{"compound": "SnSi2O6", "space_group": "C2/c", "method": "r2SCAN", "bulk modulus B0 [GPa]": 95}
{"compound": "ordered Hf0.25Zr0.75O2", "space_group": "I-42m", "system": "(105)-oriented surface", "method": "r2SCAN", "surface energy per unit area [J/m^2]": 1.47}
{"compound": "TiNb4In", "space_group": "Cmmm", "system": "(100) surface", "method": "r2SCAN", "work function [eV]": 4.45}
{"compound": "K2Ca2Si2O7", "space_group": "P-31m", "system": "(10-10)-oriented surface", "method": "r2SCAN", "surface energy per unit area [J/m^2]": 0.87}
{"compound": "orthorhombic BaVS3", "space_group": "Cmc2_1", "method": "r2SCAN", "remark": "the magnetic order is undecided", "site magnetic moment (max.) [μ_B]": 0.89, "magnetization [T]": 0.00, "energy of the lowest non-ferromagnetic order relative to the ferromagnetic state [meV per magnetic atom]": -1}
{"compound": "Mn3FeGe2", "space_group": "Amm2", "system": "(100)-oriented surface", "method": "r2SCAN+rVV10", "surface energy per unit area [J/m^2]": 1.42}
{"compound": "Mg3MnO4", "space_group": "R-3m", "method": "r2SCAN+U", "density ρ [g/cm^3]": 4.10, "energy relative to the most stable decomposition products [meV/atom]": 13}
{"compound": "SrAl2O4", "space_group": "P21", "method": "HSE06", "phonon thermal conductivity κph at 300 K in the best heat-conducting direction, calculated with HSE06 [W m-1 K-1]": 2.76}
{"compound": "AgZn2AlTe4", "space_group": "I-42m", "method": "r2SCAN", "r2SCAN Boltzmann-transport lattice thermal conductivity κl along the best-conducting direction at 300 K [W m-1 K-1]": 4.68}
{"compound": "wurtzite MgS", "space_group": "P63mc", "method": "GW (G0W0@r2SCAN)", "computed bandgap energy [eV]": 5.56}
{"compound": "Cu2MgSiSe4", "space_group": "Pmn2_1", "method": "HSE06", "a-axis lattice thermal conductivity at 300 K (BTE, HSE06) [W m-1 K-1]": 3.57, "lattice contribution to the thermal conductivity along b at 300 K (Boltzmann transport, HSE06 hybrid functional) [W m-1 K-1]": 2.80, "HSE06 lattice thermal conductivity κ_lat in the c direction at 300 K from the phonon Boltzmann equation [W m-1 K-1]": 3.45, "phonon mean free path at 50% cumulative lattice thermal conductivity at 300 K (BTE, HSE06) [nm]": 124.1, "Tr(κL)/3 of the isotope-pure crystal at 300 K from the phonon Boltzmann equation with HSE06 [W m-1 K-1]": 3.34, "relative weight of four-phonon processes in the scattering of heat-conducting phonons at 300 K with the HSE06 hybrid functional [%]": 14.9}
{"compound": "K4ZnBi2", "space_group": "R-3m", "method": "r2SCAN+rVV10", "density ρ [g/cm^3]": 3.48, "energy relative to the most stable decomposition products [meV/atom]": 12, "cohesive energy [eV per atom]": 1.95}
{"compound": "GaNbI8", "space_group": "Cmcm", "method": "r2SCAN+U", "enthalpy of formation [eV per atom]": -0.56}
{"compound": "AcSb", "space_group": "Fm-3m", "method": "r2SCAN", "phononic thermal conductivity κph parallel to the crystallographic a axis at 300 K from the BTE at the r2SCAN level [W m-1 K-1]": 11.63, "phonon thermal conductivity along b at 300 K from r²SCAN Boltzmann transport calculations [W m-1 K-1]": 11.63, "lattice thermal conductivity along the c axis at 300 K (BTE, r2SCAN) [W m-1 K-1]": 11.63, "MFP below which phonons contribute 50% of κ_lat at 300 K (r²SCAN, BTE) [nm]": 55.7, "mean κ_lat at 300 K with no phonon–isotope scattering (r2SCAN phonon BTE) [W m-1 K-1]": 11.66, "fractional four-phonon contribution to the inverse lifetime of heat-carrying phonons at 300 K from Boltzmann transport theory at the r2SCAN level [%]": 15.0}
{"compound": "Gd3FeO6", "space_group": "Cmc2_1", "method": "r2SCAN", "density ρ [g/cm^3]": 7.46, "energy relative to the most stable decomposition products [meV/atom]": 0, "cohesive energy [eV per atom]": 6.62}
{"compound": "HgFe2O4", "space_group": "Fd-3m", "system": "temperature: 300, mass of: Hg, mass: 58.9", "method": "Boltzmann equation in r2SCAN+U, with Hg's mass set to 58.9", "remark": "without scattering by spins", "lattice thermal conductivity along the b axis at 300 K (BTE, r2SCAN+U) with the atomic mass of one element modified [W m-1 K-1]": 5.03, "phonon thermal conductivity in the c direction at 300 K from the BTE with r2SCAN+U force constants and an artificial mass for one element [W m-1 K-1]": 5.03}
{"compound": "Sr4Ti3O10", "space_group": "I4/mmm", "experiment": "Sr4Ti3O10 (I4/mmm): band gap 3.39 eV (film, 49.3 nm, in the basal plane, ellipsometry and reflectivity)", "method": "HSE06", "computed bandgap energy [eV]": 3.39}
{"compound": "Ag2SiP2", "space_group": "I-42d", "method": "G0W0 with spin-orbit coupling", "computed bandgap energy [eV]": 0.54}
{"compound": "CoGeS", "space_group": "P2_1/c", "method": "r2SCAN", "density ρ [g/cm^3]": 6.34, "energy relative to the most stable decomposition products [meV/atom]": 24, "cohesive energy [eV per atom]": 4.19}
{"compound": "Ag2MgSnS4", "space_group": "P-42m", "method": "HSE06", "minimum direct CB1–CB2 splitting near the CBM (HSE06, up to 5 eV) [eV]": 1.83}
{"compound": "BaSr2Ti2O7", "space_group": "I4/mmm", "method": "DD-r2SCANH with spin-orbit coupling", "DD-r2SCANH minimum direct gap minus fundamental gap [eV]": 0.15}
{"compound": "CuIn3Sb2Te2", "space_group": "P-4m2", "method": "HSE06", "computed bandgap energy [eV]": 0.49}
{"compound": "antifluorite Rb2O", "space_group": "Fm-3m", "method": "HSE06", "computed smallest direct band-gap energy Eg,dir [eV]": 3.50, "computed Eg (with SOC) [eV]": 2.77}
{"compound": "TlSbO4", "space_group": "P2_1/c", "method": "DD-r2SCANH with spin-orbit coupling", "computed bandgap energy [eV]": 1.96}